Calculated properties

r2SCANh predicts that ferroelectric sodium nitrite has a c33 of 72.1 GPa, a c44 of 15.4 GPa and a c66 of 10.4 GPa.

Experimentally, Bi12SiO20 (I23) has a C44 of 24.7 GPa. r2SCANh gives Bi12SiO20 in I23 a c33 of 133 GPa, a c44 of 21.5 GPa and a c66 of 21.5 GPa.

Experiment gives TlCl (Pm-3m) a C44 of 7.69 GPa (single crystal). LAK predicts that TlCl in Pm-3m has a c33 of 47.5 GPa, a c44 of 8.2 GPa and a c66 of 8.2 GPa.

As measured, GdAl2 (Fd-3m) has a C44 of 64.61 GPa (4 K, measured elastic constants). HSE06+D3 gives cubic Laves phase GdAl2 a c33 of 201 GPa, a c44 of 75.4 GPa and a c66 of 75.4 GPa.

PBE0 predicts that EuIrGe3 in I4mm has a c33 of 175 GPa, a c44 of 40.6 GPa and a c66 of 44.5 GPa.

In experiments on TaC (Fm-3m), the C44 is 153 GPa (B1, single crystal, ultrasonics). SCAN gives rock-salt tantalum carbide in Fm-3m a c33 of 774 GPa, a c44 of 188 GPa and a c66 of 188 GPa.

r2SCANh gives CaB3O3(OH)5·4H2O in P21/c a c33 of 50.6 GPa, a c44 of 19.5 GPa and a c66 of 13.6 GPa.

Experiment gives RbCl (Fm-3m) a C44 of 4.7 GPa (cubic, 298 K). RPBE predicts that rock-salt rubidium chloride in Fm-3m has a c33 of 22.6 GPa, a c44 of 5.3 GPa and a c66 of 5.3 GPa.

r2SCAN+D3 predicts that B3 beryllium telluride has a c33 of 104 GPa, a c44 of 54.1 GPa and a c66 of 54.1 GPa.

PBEsol gives YCu2 in Imma a c33 of 135 GPa, a c44 of 15.5 GPa and a c66 of 16.6 GPa.

Measurements on Bi12GeO20 (I23) find a C44 of 25.5 GPa (cubic, single crystal). BLYP gives sillenite Bi12GeO20 a c33 of 83.4 GPa, a c44 of 14.2 GPa and a c66 of 14.2 GPa.

When FeNi3 (Pm-3m) is measured, the C44 is 124 GPa (298 K). rev-vdW-DF2 gives L12 FeNi3 in Pm-3m a c33 of 292 GPa, a c44 of 134 GPa and a c66 of 134 GPa.

r2SCAN gives BiMn2O5 in Pbam a c33 of 289 GPa, a c44 of 83.1 GPa and a c66 of 71.4 GPa.

r2SCAN+rVV10 gives Fe7C3 in Pnma a c33 of 412 GPa, a c44 of 102 GPa and a c66 of 71.9 GPa.

MS2 gives Ti3AlC2 in P63/mmc a c33 of 319 GPa, a c44 of 132 GPa and a c66 of 152 GPa.

In experiments on ThO2 (Fm-3m), the C44 is 79.7 GPa (cubic, single crystal, 298 K). revTPSS gives fluorite thorium dioxide a c33 of 362 GPa, a c44 of 76.6 GPa and a c66 of 76.6 GPa.

r2SCAN+D4 gives Ti2CS in P6_3/mmc a c33 of 385 GPa, a c44 of 169 GPa and a c66 of 127 GPa.

vdW-DF2 gives sodium magnesium fluoride (NaMgF3) in Pnma a c33 of 121 GPa, a c44 of 38.0 GPa and a c66 of 42.6 GPa.

vdW-DF-cx gives lanthanum phosphate (LaPO4) in P2_1/c a c33 of 187 GPa, a c44 of 46.8 GPa and a c66 of 46.1 GPa.

HSEsol gives Cr2GeC MAX phase in P63/mmc a c33 of 248 GPa, a c44 of 111 GPa and a c66 of 91.0 GPa.

Measurements on DyVO4 (I41/amd) find a C66 of 15 GPa (tetragonal I4_1/amd, 298 K, Brillouin scattering). rVV10 predicts that zircon-type dysprosium vanadate has a c33 of 301 GPa, a c44 of 45.0 GPa and a c66 of 16.7 GPa.

As measured, ZnS (F-43m) has a C44 of 46.13 GPa (single crystal, 300 K). vdW-DF2 gives zinc-blende ZnS a c33 of 83.8 GPa, a c44 of 41.4 GPa and a c66 of 41.4 GPa.

Measurements on CaO (Fm-3m) find a C44 of 80.6 GPa (298 K, quoted from Dragoo and Spain). LDA predicts that B1 calcium oxide has a c33 of 261 GPa, a c44 of 80.0 GPa and a c66 of 80.0 GPa.

As measured, GaN (P63mc) has a C33 of 379 GPa (wurtzite), a C44 of 105 GPa (single crystal, 300 K) and a C66 of 123 GPa. r2SCAN+rVV10 gives α-gallium nitride a c33 of 405 GPa, a c44 of 97.3 GPa and a c66 of 114 GPa.